Crystal  Symmetry  System  lab value  Functional  V/N [A^3/atom]
CdHg3Te4  I-42m  -  -  HSE06 hybrid DFT  35.3
C5H5Cl3Ti  P21/m  at 1.5 GPa  C5H5Cl3Ti (P21/m) at ambient pressure: volume = 14.71 Å³/atom (296 K, diffraction)  rVV10  12.8